According to LDA, body-centered cubic Na (at a pressure of 6 GPa) has a density of states within about 0.2 eV of the Fermi level of 0.359 states/eV per atom, a mean Fermi velocity of 11.81 10⁵ m/s, a Drude plasma energy (mean over directions) of 7.330 eV and a resistivity times mean free path, ρλ (mean over directions) of 10.46 10⁻¹⁶ Ω m². As measured, Na (Im-3m) at ambient pressure has a plasma energy of 5.91 eV (from optical plasma edge, core polarisation neglected).
At the r²SCAN level, InGaTlSb3 in Imm2 (remark: doubtful) shows a density of states within about 0.2 eV of the Fermi level of 0.015 states/eV per atom.
According to SevenNet-l3i5+D3(BJ) (machine-learned potential), TiSiS4 in P-4m2 has a formation energy of -0.88 eV/atom.
At the WC level, ScGaN2 in R-3m (+0.5% biaxial strain in the (0001) plane) shows a computed smallest direct gap of 2.826 eV.
At the PBEsol level, ordered Ba0.5Ca0.5HfO3 in P4/mmm shows a lowest optical phonon at the zone centre (negative if imaginary) of -131.7 cm⁻¹.
At the LDA level, ordered AlP0.75As0.25 in I-42m shows a mean electronic relative permittivity of 8.714, a long-wavelength refractive index (mean over directions) of 2.952 and a lowest optical phonon at the zone centre (negative if imaginary) of 124.8 cm⁻¹.
According to rev-vdW-DF2, monoclinic BaBiO3 in C2/m (remark: doubtful: the gap is so narrow that the bands may be crossed or inverted) has a computed smallest direct gap of 1.042 eV.
At the PBE level, a two-dimensional structure of ordered HfS1.5Se0.5 (+3% in-plane uniaxial strain perpendicular to the shortest lattice vector) shows a transverse strain in the plane of -0.486 %.
At the SevenNet-l3i5 (machine-learned potential) level, 21R-SiC in R3m shows a volume of 10.5 Å³/atom. Measurements on SiC (P3m1) find a volume of 10.34 Å³/atom (diffraction).
At the r²SCAN level, Y2CrMnO6 in P2_1/c shows a magnetic moment of 0.70 μB/atom.
According to LDA, Rb2MnF4 in I4/mmm has a volume of 16.4 Å³/atom.
According to GFN1-xTB (tight binding), AlB7As8 in Pmm2 (remark: doubtful: it relaxed to a cell whose proportions differ from the given one's by over 8%) has a volume of 17.4 Å³/atom.
At the RPBE level, Pb2HfSnO6 in P4mm shows a hole mass (harmonic mean over directions) of 0.753 m_e.
At the MS2 level, LaFeO3 in Pm-3m shows a density of states within about 0.2 eV of the Fermi level of 0.735 states/eV per atom, a spin polarisation near the Fermi level of -100 % and a largest spin moment on one atom of 0.849 μB. In experiments on LaFeO3 (orthorhombic perovskite, Pnma), the ordered moment is 4.6 μB (for Fe).
According to PBE+D3(BJ), ordered InSe0.5S0.5 in P-6m2 (+0.75% isotropic strain within the (0001) plane) has a strain normal to the (0001) plane of -0.519 %.
According to PBE+U, Ag2FeAlF7 in Imma has a lattice constant a of 7.333 Å, a lattice constant b of 10.46 Å and a lattice constant c of 7.767 Å.
At the SevenNet-l3i5 (machine-learned potential) level, CsB3C5 in Amm2 shows a volume of 15.5 Å³/atom.
At the rVV10 level, YPbPI2 in P-6m2 shows a formation energy of -0.71 eV/atom.
At the rev-vdW-DF2 level, wurtzite AlN shows a computed smallest direct gap of 4.148 eV. In the lab, it shows a band gap of 6.2 eV (2H, direct).
According to rigid-ion Morse (force field), SrCaCo2O4 in I4/mmm (+1.5% biaxial strain in the (110) plane) (remark: doubtful: it relaxed to a cell whose proportions differ from the given one's by over 8%) has an energy relative to the unstrained cell of 2.785 meV/atom and a mean in-plane stress, positive in tension of 2.185 GPa.
At the PET-OMat-S (machine-learned potential) level, W2MoSnS8 in P-6m2 (remark: doubtful: it includes the strain energy of another functional's geometry) shows a formation energy of -0.55 eV/atom.
According to LDA, marcasite FeS2 in Pnnm (-0.8% uniaxial strain along [001]) (remark: without LO-TO splitting) has a highest zone-center phonon of 495 cm-1. Experiment gives unstrained FeS2 (Pnnm) a highest zone-centre phonon of 455 cm⁻¹ (Raman scattering).
At the PBE level, ordered CoGe0.25Si0.75 in P2_1 (at a pressure of 10 GPa) shows a computed band gap of 0.00 eV.
According to r²SCAN, CsPbBr3 in Pm-3m (using the CsPbCl3 cell parameters) has a computed band gap of 1.39 eV.
At the rigid-ion Morse (force field) level, CaCoO2 in P4/mmm (+1.6% uniaxial strain along [100]) shows a volume of 12.3 Å³/atom.
According to PBE, CoCuGe2 in Pmn2_1 (-1% isotropic strain within the (100) plane) has a computed band gap of 0.00 eV.
At the PBEsol level, HfMoN2 in P-6 shows a lattice constant a of 5.213 Å, a lattice constant c of 5.786 Å, a density of 11.06 g/cm³ and a mean distance to the nearest neighbour of 2.081 Å.
At the PET-OMAD-S+D3(BJ) (machine-learned potential) level, Mg2AsCl in R3m (remark: doubtful: it relaxed to a cell whose proportions differ from the given one's by over 8%; without LO-TO splitting) shows a highest zone-center phonon of 339 cm-1.
At the PBEsol level, ordered Mn3Ga0.5Al0.5 in Cmmm (+1.6% isotropic strain within the (001) plane) shows a volume of 12.2 Å³/atom.
According to PW91, Fe2RuNi in R-3m has a magnetic moment of 1.19 μB/atom.
According to MACE-MPA-0 (machine-learned potential), MnCo in P-6m2 (remark: without LO-TO splitting) has a highest zone-center phonon of 182 cm-1.
According to PBE, InAuH2O4 in Pm has a mean distance from the In site to its 7 nearest neighbours of 2.278 Å.